In experiments on In0.8Ga0.2N (alloy, P63mc), the band gap is 0.98 eV (film, 10 K, photoluminescence). Calculations on tetragonal ordered In0.8Ga0.2N in I-4 with HSEsol yield a calculated minimum vertical band gap of 0.804 eV.